[r2SCAN+D3(BJ)] tantalum selenide TaSe2, isolated sheet, 2L, parallel orientation, Se eclipsing Se: a-axis lattice constant = 3.487 Å, mean NN distance = 2.591 Å, vertical distance between the top and bottom atoms = 10.12 Å, distance between the centres of the two layers = 6.859 Å
[r²SCAN] BaPb2 (P-3m1): a-axis lattice constant = 4.925 Å, length of lattice vector c = 5.428 Å, calculated density = 8.035 g/cc, mean NN distance = 3.249 Å, average distance d_avg from Ba to the 6 nearest atoms = 3.524 Å
[HSE06] monoclinic lithium lanthanum bismuth selenide Li2LaBiSe4 (P2/m, no. 10): a-axis lattice constant = 6.967 Å, unit-cell parameter b = 4.199 Å, length of lattice vector c = 7.250 Å, calculated density = 5.654 g/cc, mean NN distance = 2.880 Å, lattice parameter β (conventional cell) = 110.2 deg
[PBEsol] rhombohedral barium lead bromide BaPbBr (R-3m, no. 166): a-axis lattice constant = 5.006 Å, length of lattice vector c = 30.31 Å, calculated density = 6.430 g/cc, mean NN distance = 3.169 Å, average distance d_avg from Ba to the 7 nearest atoms = 3.377 Å
[HSE06+D3] Te2Se, sheet, two layers, turned 180°, Te over Te: a-axis lattice constant = 4.036 Å, mean NN distance = 2.864 Å, vertical distance between the top and bottom atoms = 9.917 Å, distance between the centres of the two layers = 6.500 Å
[r²SCAN] tetragonal Ba-Ga-Al compound BaGa3Al (I4mm, no. 107): a-axis lattice constant = 4.584 Å, length of lattice vector c = 10.79 Å, calculated density = 5.471 g/cc, mean NN distance = 2.816 Å, average distance d_avg from Ba to the 16 nearest atoms = 3.519 Å
[PBEsol] trigonal MoCrCN (P-3m1, no. 164): a-axis lattice constant = 2.762 Å, length of lattice vector c = 10.87 Å, calculated density = 8.043 g/cc, mean NN distance = 2.060 Å, average distance d_avg from Cr to the 6 nearest atoms = 2.025 Å
[r²SCAN] hexagonal Y-Ni compound YNi (P63/mmc, no. 194): a-axis lattice constant = 4.359 Å, length of lattice vector c = 5.017 Å, calculated density = 5.937 g/cc, mean NN distance = 2.660 Å, average distance d_avg from Ni to the 8 nearest atoms = 2.736 Å
[PBEsol] tetragonal calcium cobalt silicide CaCoSi (P4/nmm, no. 129): a-axis lattice constant = 3.865 Å, length of lattice vector c = 7.287 Å, calculated density = 3.877 g/cc, mean NN distance = 2.500 Å, average distance d_avg from Si to the 4 nearest atoms = 2.265 Å [experiment: a = 3.977, c = 7.089 Å (X-ray diffraction)]
[PBEsol] hexagonal zirconium manganese gallium carbide ZrMnGaC (P-6m2, no. 187): a-axis lattice constant = 3.114 Å, length of lattice vector c = 12.87 Å, calculated density = 7.005 g/cc, mean NN distance = 2.248 Å, average distance d_avg from Ga to the 6 nearest atoms = 2.787 Å
[r²SCAN] tetragonal Ni-Hg-Al compound Ni3HgAl2 (P4/mmm, no. 123): a-axis lattice constant = 2.898 Å, length of lattice vector c = 9.223 Å, calculated density = 9.233 g/cc, mean NN distance = 2.501 Å, average distance d_avg from Al to the 8 nearest atoms = 2.463 Å
[r²SCAN] CsCl-type RuSi (Pm-3m): a-axis lattice constant = 2.915 Å, calculated density = 8.657 g/cc, mean NN distance = 2.525 Å, average distance d_avg from Si to the 8 nearest atoms = 2.525 Å [experiment: a = 2.913 Å (powder), density = 8.5 g/cm³ (β, B2)]
[r2SCAN+D3(BJ)] cadmium bromide CdBr2, isolated sheet, bilayer, parallel stacking, Br above subsurface Br: a-axis lattice constant = 3.987 Å, mean NN distance = 2.788 Å, vertical distance between the top and bottom atoms = 9.488 Å, distance between the centres of the two layers = 6.338 Å
[r²SCAN] orthorhombic Au-Ag-In compound Au4AgIn (Cmmm, no. 65): a-axis lattice constant = 4.955 Å, unit-cell parameter b = 8.903 Å, length of lattice vector c = 4.958 Å, calculated density = 15.34 g/cc, mean NN distance = 2.884 Å, average distance d_avg from Ag to the 10 nearest atoms = 2.902 Å
[r2SCAN+D3(BJ)] In2O, sheet: a-axis lattice constant = 3.185 Å, mean NN distance = 2.418 Å, vertical distance between the top and bottom atoms = 3.141 Å
[r²SCAN] orthorhombic Cr-Fe-Ir compound CrFeIr2 (Pmm2, no. 25): a-axis lattice constant = 2.657 Å, unit-cell parameter b = 4.134 Å, length of lattice vector c = 4.551 Å, calculated density = 16.35 g/cc, mean NN distance = 2.529 Å, average distance d_avg from Ir to the 12 nearest atoms = 2.616 Å
[r²SCAN] rhombohedral CuGeAsTe (R3m, no. 160): a-axis lattice constant = 4.111 Å, length of lattice vector c = 20.12 Å, calculated density = 5.731 g/cc, mean NN distance = 2.438 Å, average distance d_avg from Ge to the 4 nearest atoms = 2.574 Å
[PBEsol] orthorhombic chromium manganese arsenide CrMnAs2 (Pmn21, no. 31): a-axis lattice constant = 3.244 Å, unit-cell parameter b = 5.562 Å, length of lattice vector c = 6.110 Å, calculated density = 7.736 g/cc, mean NN distance = 2.358 Å, average distance d_avg from As to the 8 nearest atoms = 2.547 Å
[r²SCAN] Cr2B (I4/mcm): a-axis lattice constant = 5.109 Å, length of lattice vector c = 4.245 Å, calculated density = 6.884 g/cc, mean NN distance = 2.161 Å, average distance d_avg from B to the 10 nearest atoms = 2.169 Å [experiment: a = 5.18, c = 4.31 Å (Fe2B type), density = 6.53 g/cm³ (CuAl2 type, theoretical (X-ray) density)]
[r²SCAN] tetragonal potassium gold phosphide KAu2P (I-42d, no. 122): a-axis lattice constant = 5.794 Å, length of lattice vector c = 14.57 Å, calculated density = 6.302 g/cc, mean NN distance = 2.645 Å, average distance d_avg from P to the 4 nearest atoms = 2.334 Å
[PBEsol] rhombohedral lithium samarium selenide LiSmSe2 (R-3m, no. 166): a-axis lattice constant = 4.122 Å, length of lattice vector c = 18.86 Å, calculated density = 5.657 g/cc, mean NN distance = 2.837 Å, average distance d_avg from Se to the 6 nearest atoms = 2.853 Å
[r²SCAN] tetragonal barium cadmium bismuth hydride BaCdBiH (P4/nmm, no. 129): a-axis lattice constant = 4.748 Å, length of lattice vector c = 9.408 Å, calculated density = 7.199 g/cc, mean NN distance = 2.866 Å, average distance d_avg from Ba to the 4 nearest atoms = 2.705 Å
[r2SCAN+rVV10] MnSeTe, isolated sheet, double layer, interlayer rotation 180°, Se–Se eclipsed across the interface: a-axis lattice constant = 3.693 Å, mean NN distance = 2.564 Å, vertical distance between the top and bottom atoms = 8.924 Å, distance between the centres of the two layers = 5.971 Å
[r²SCAN] α-MoB2 (P6/mmm, no. 191): a-axis lattice constant = 3.019 Å, length of lattice vector c = 3.329 Å, calculated density = 7.431 g/cc, mean NN distance = 1.965 Å, average distance d_avg from Mo to the 12 nearest atoms = 2.410 Å [experiment: a = 3.06 Å (hexagonal), density = 7.78 g/cm³ (AlB2 type, X-ray density)]
[r²SCAN] monoclinic ordered Mg0.5Cd0.5Se (C2/m, no. 12): a-axis lattice constant = 13.10 Å, unit-cell parameter b = 3.948 Å, length of lattice vector c = 6.850 Å, calculated density = 5.609 g/cc, mean NN distance = 2.776 Å, lattice parameter β (conventional cell) = 100.0 deg
[r²SCAN] Hg3ZnS2Te2 (P3m1): a-axis lattice constant = 4.336 Å, length of lattice vector c = 14.26 Å, calculated density = 7.059 g/cc, mean NN distance = 2.554 Å, average distance d_avg from S to the 4 nearest atoms = 2.583 Å
[r²SCAN] fluorite-type Al2Pt (Fm-3m, no. 225): a-axis lattice constant = 5.901 Å, calculated density = 8.050 g/cc, mean NN distance = 2.555 Å, average distance d_avg from Pt to the 8 nearest atoms = 2.555 Å [experiment: a = 5.91 Å (fluorite, 298 K), density = 7.963 g/cm³ (X-ray)]
[PBEsol] rhombohedral Zr-Mn-Zn-Cu compound ZrMnZn3Cu (R3m, no. 160): a-axis lattice constant = 4.950 Å, length of lattice vector c = 11.95 Å, calculated density = 7.974 g/cc, mean NN distance = 2.588 Å, average distance d_avg from Cu to the 6 nearest atoms = 2.451 Å
[HSE06] cubic strontium iron ruthenium oxide Sr2FeRuO6 (Fm-3m, no. 225): a-axis lattice constant = 7.838 Å, calculated density = 5.905 g/cc, mean NN distance = 2.105 Å, average distance d_avg from Sr to the 12 nearest atoms = 2.771 Å
[r²SCAN] Pd2AgGa (P4/mmm): a-axis lattice constant = 2.933 Å, length of lattice vector c = 7.068 Å, calculated density = 10.66 g/cc, mean NN distance = 2.658 Å, average distance d_avg from Ga to the 12 nearest atoms = 2.702 Å
[PBEsol] B19 AuTi: a-axis lattice constant = 4.602 Å, unit-cell parameter b = 2.865 Å, length of lattice vector c = 4.925 Å, calculated density = 12.52 g/cc, mean NN distance = 2.793 Å, average distance d_avg from Ti to the 12 nearest atoms = 2.847 Å [experiment: a = 4.6, b = 2.93, c = 4.85 Å (powder, X-ray diffraction, on the paper's own axes)]
[r²SCAN] NbZn2Tl (P4/mmm): a-axis lattice constant = 4.122 Å, length of lattice vector c = 4.037 Å, calculated density = 10.36 g/cc, mean NN distance = 2.885 Å, average distance d_avg from Nb to the 12 nearest atoms = 2.895 Å